First-principles data

Within DFT (PBEsol), the (100) surface of tetragonal SrHfO3 [I4/mcm] (11.6 Å film) is found to have a calculated smallest valence-to-conduction band gap at the same k-point of 3.792 eV. Experiment gives SrHfO3 (Pnma) a band gap of 6.1 eV (film, spectroscopic ellipsometry).
Within Stillinger-Weber (force field), CdZn4S3Te2 [R3m] is found to have a bulk modulus of 91 GPa.
An Al_Ge center (next to 3 S) in orthorhombic Ge2SSe [Pmn21] (substituted fraction x = 1/16) was studied in DFT-LDA (remark: doubtful: it includes the strain energy of another functional's geometry), where its substitution energy E_sub equals -0.23 eV.
orthorhombic Pd2Pt2Cd8Mg3Zn [Fmm2] was studied in r2SCAN meta-GGA (remark: doubtful: it includes the strain energy of another functional's geometry), where its E_f equals -0.26 eV/atom.
the rhombohedral PbHgS2(11-20) surface [R3m] (slab thickness = 6.1 Å) was studied in DFT (PBEsol), where its surface energy γ equals 0.26 J/m^2.
Within DFT (PBE), orthorhombic W3Mo2 [Fmmm] is found to have a calculated Eg of 0.00 eV.
A Na_Mg center in orthorhombic SrMgF4 [Cmc21] (substituted fraction x = 1/4) was studied in DFT (PBE), where its calculated largest gap near EF equals 6.720 eV and its calculated energy gap between occupied and unoccupied states equals 0.000 eV.
Within r²SCAN+D3(BJ), the tetragonal Ga3PAs2(100) surface [I-4m2] (slab thickness = 4.0 Å) (remark: doubtful: it includes the strain energy of another functional's geometry) is found to have a surface energy γ of 0.74 J/m^2.
A Hg_La center in hexagonal AuLaO2 [P63/mmc] (substituted fraction x = 1/8) was studied in DFT (PBEsol), where its largest atomic spin magnetic moment equals 0.073 μ_B.
Within vdW-DF-cx, the (010) surface of NaY2ScS4 [C2/m] (3.9 Å film) is found to have a calculated Eg of 0.00 eV.
ferroelectric LiNbO3 [R3c] was studied in DFT (PBE), where its G_VRH equals 56.79 GPa, its Young's modulus E in the Hill approximation equals 144.2 GPa, its second-order elastic constant C11 equals 185.1 GPa, its second-order elastic constant C12 equals 58.05 GPa, its second-order elastic constant C13 equals 60.19 GPa and its second-order elastic constant C33 equals 216.1 GPa. Experimentally, LiNbO3 (R3c) has a shear modulus of 66.2 GPa (trigonal, single crystal, 293 K, Hill average of single-crystal constants, adiabatic, resonance), a Young's modulus of 170 GPa, a C11 of 203 GPa (single crystal), a C12 of 55 GPa (single crystal, 298 K), a C13 of 75 GPa (single crystal) and a C33 of 245 GPa (single crystal, constant field).
monoclinic YLuO3 [C2/m] was studied in r2SCAN meta-GGA, where its ε∞ (isotropic average) equals 4.167 and its directionally averaged long-wavelength refractive index equals 2.041.
Within DFT (PBEsol), a neutral Va_Pd center in MnP-type PdGe [Pnma] (supercell of 32 atoms, under germanium-rich conditions) is found to have a defect formation enthalpy ΔHf of 0.69 eV.
Within PBE+D3(BJ), a C_N center (next to 3 Mg and 1 Sn) in rhombohedral MgSnN2 [R3m] (substituted fraction x = 1/14) is found to have a net spin magnetic moment per cell of 1.074 μ_B and a largest atomic spin magnetic moment of 0.829 μ_B.
Within vdW-DF-cx, a neutral Se vacancy (2-fold site) in orthorhombic Sb2Se3 [Pnma] (40-atom cell, Sb-rich) (remark: doubtful: it includes the strain energy of another functional's geometry) is found to have a defect formation enthalpy ΔHf of 1.24 eV.
orthorhombic In3AlAs4 [Pmm2] was studied in MACE-MPA-0 (machine-learned potential), where its mean atomic volume equals 27.9 Å^3/atom.
A neutral He_i center in sillimanite (Al2SiO5) (32-atom host supercell, chemical potentials taken from the elemental phases) was studied in r2SCAN meta-GGA, where its defect formation enthalpy ΔHf equals 0.98 eV.
Within PBE+D3(BJ), monoclinic W3S4Se2 [Cm] is found to have a harmonic average of the effective mass of holes over crystal directions of 0.682 m_e.
A sheet of orthorhombic MnFePBr [Pmm2] (3-layer stack) was studied in DFT-LDA (remark: doubtful), where its vacuum work function equals 5.30 eV.
the orthorhombic Ga3AsP2(100) surface [Cmc21] (slab thickness = 17.5 Å) was studied in HSE06@PBE, where its E_vac − E_CBM equals 3.62 eV.
A sheet of rhombohedral NiSnBr6 [R3] (2-layer stack) was studied in HSEsol, where its calculated Eg equals 2.71 eV.
TiMoSi2 [Pmn21] was studied in PET-OMat-S (machine-learned potential), where its G_VRH equals 92.75 GPa, its Young's modulus E in the Hill approximation equals 235.6 GPa, its polycrystalline Poisson's ratio ν (Hill average) equals 0.270, its longitudinal wave velocity of the polycrystalline aggregate equals 7.177 km/s, its shear sound speed (polycrystalline) equals 4.027 km/s and its ΘD (elastic) equals 547.0 K.
Within revTPSS, the γ-Y2Si2O7(010) surface [P21/c] (slab thickness = 16.2 Å) is found to have a calculated Eg of 4.46 eV.
Within HSE06@PBE, a sheet of 1T-HfS2 (5-layer stack) is found to have a calculated smallest valence-to-conduction band gap at the same k-point of 2.846 eV.
Within r2SCAN meta-GGA, the (11-20) surface of Al4C2Si [R-3m] (7.1 Å film) is found to have a valence band maximum below the vacuum level of 4.24 eV.
The (110) surface of InAl2N3 [Cmc21] (4.9 Å film) was studied in DFT (PBE), where its valence band maximum below the vacuum level equals 4.97 eV.
A S_Sb center (next to 4 Al) in monoclinic GaAl4Sb5 [Cm] (substituted fraction x = 1/15) was studied in DFT (PBE) (remark: doubtful: it includes the strain energy of another functional's geometry), where its substitution energy E_sub equals -0.06 eV.
cubic Mn12Si3Ge [Pm-3m] was studied in MACE-MPA-0 (machine-learned potential), where its E_f equals -0.26 eV/atom.
Within DFT (PBEsol), the tetragonal Hf2Ge(101) surface [I4/mcm] (slab thickness = 8.2 Å) is found to have a DOS within ~0.2 eV of EF of 0.721 states/eV per atom.
A Si_Al center (6-fold site) in rhombohedral Al2O3 [R3m] (substituted fraction x = 1/14) was studied in SevenNet-0 (machine-learned potential), where its substitution energy E_sub equals 2.10 eV.
the fluorite-type BaCl2(111) surface (slab thickness = 12.5 Å) was studied in r2SCAN meta-GGA, where its valence band maximum below the vacuum level equals 7.44 eV.
Within DFT (PBEsol), a neutral Va_P center in cubic In4AsP3 [P-43m] (32-atom host supercell, chemical potentials taken from the elemental phases) (remark: doubtful: it includes the strain energy of another functional's geometry) is found to have a defect formation enthalpy ΔHf of 2.71 eV.